At the DFT-r2SCAN level, the (010) face of Ta2Mo3 (space group Fmmm) (9.2 Å film) shows an electron work function of 4.70 eV.
At the DFT-PBEsol level, a (010)-oriented film of Ti2GaSi (about 10 Å thick (on the ordered crystal's own axes)) (remark: doubtful: a missing or small moment may come from starting with too little spin, or none) shows an electron work function of 4.32 eV.
According to DFT-PBE, the (11-20) face of Sn2GePb (space group P3m1) (9.0 Å film) (remark: doubtful) has an electron work function of 3.93 eV.
At the DFT-PBE level, the (10-10) face of Ti2CN (space group P-3m1) (7.8 Å film) shows an electron work function of 2.97 eV.
Experiment gives Sc (P63/mmc) a work function of 3.5 eV. At the DFT (LDA) level, the (0001) face of hcp Sc (15.3 Å film) shows an electron work function of 3.72 eV.
At the DFT (LDA) level, the (110) face of B2 VMn (4.0 Å film) (remark: doubtful) shows an electron work function of 4.84 eV.
At the DFT-PBE level, the (010) face of Pt3Se4Te2 (space group C2/m) (7.7 Å film) shows an electron work function of 4.84 eV.
At the DFT-r2SCAN level, the (100) face of Mg3Zn2O5 (space group C2/m) (12.9 Å film) shows an electron work function of 5.06 eV.
At the DFT-PBE level, the (110) surface of Fe2PtPd (space group P4/mmm) (5.8 Å film) shows an electron work function of 4.77 eV.
At the DFT (LDA) level, the (010) face of IrRhPd2 (space group C2/m) (4.1 Å film) shows an electron work function of 4.84 eV.
At the DFT-PBE level, the (100) face of Ir2Co (space group Immm) (5.3 Å film) shows an electron work function of 4.89 eV.
At the DFT-PBEsol level, the (010) face of Fe3Ni (space group Cmmm) (5.8 Å film) shows an electron work function of 4.92 eV.
At the DFT-PBE level, a (110)-oriented film of BeFeNiSi (about 8 Å thick, with Zn for the outermost Be) shows an electron work function of 4.40 eV.
According to DFT-PBEsol, the (010) surface of IrPtSi2 (space group Pmc21) (18.1 Å film) has an electron work function of 4.76 eV.
At the DFT-PBEsol level, the (100) face of Cu2Sb-type MnAlGe (space group P4/nmm) (7.7 Å film) shows an electron work function of 4.63 eV.
At the DFT-PBE level, the (101) face of CoNiSi4 (space group P4/mmm) (9.2 Å film) shows an electron work function of 5.01 eV.
According to DFT-r2SCAN, the (100) face of TiMo (space group Cmmm) (4.7 Å film) has an electron work function of 3.49 eV.
At the WC level, the (001) surface of WCr2Si6 (space group C222) (6.4 Å film) (remark: doubtful) shows an electron work function of 4.53 eV.
According to DFT-PBEsol, the (101) face of L10 NiFe (12.1 Å film) has an electron work function of 5.04 eV.
According to DFT-r2SCAN, the (001) face of ZrTi4N5 (space group Immm) (22.7 Å film) has an electron work function of 2.86 eV.
At the DFT-PBE level, the (11-20) face of RuCuAl4 (space group R-3m) (6.1 Å film) shows an electron work function of 4.13 eV.
According to vdW-DF-C09, a (0001)-oriented film of HfSn2 (about 13 Å thick) has an electron work function of 3.90 eV.
At the DFT-PBEsol level, a (001)-oriented film of CoAl5 (about 13 Å thick ({111} on the underlying cubic axes), with Ga for the outermost Al) shows an electron work function of 4.17 eV.
Experiment gives the (001) surface of Ta (Im-3m) a work function of 4.15 eV (single crystal, (001) face). At the DFT-PBEsol level, the (001) surface of Ta (space group Im-3m) (6.6 Å film) shows an electron work function of 3.94 eV.
At the DFT-PBEsol level, a sheet of Hf2S2TeSe (remark: doubtful) shows an electron work function of 4.92 eV.
According to DFT-PBEsol, the (110) face of NiPdSi (space group F-43m) (9.8 Å film) has an electron work function of 4.95 eV.
In experiments on NiO (NaCl type, Fm-3m), the work function is 5.55 eV. According to DFT-PBE, the (110) face of cubic NiO (4.5 Å film) (remark: not the ground state) has an electron work function of 4.67 eV.
At the DFT-PBE level, the (11-20) face of alpha-NiS (space group P63/mmc) (6.8 Å film) shows an electron work function of 4.92 eV.
At the DFT (LDA) level, the (010) face of orthorhombic NiGe (space group Pnma) (3.4 Å film) shows an electron work function of 5.07 eV.
At the DFT-r2SCAN level, I substituting for S in a sheet of WSSe (1 in 12) (remark: doubtful) shows an electron work function of 3.59 eV.
At the DFT-PBE level, the (110) face of Hf3CN2 (space group I4/mmm) (4.6 Å film) shows an electron work function of 2.70 eV.
At the DFT-r2SCAN level, the (100) face of ZrLi (space group P4/nmm) (4.5 Å film) shows an electron work function of 3.25 eV.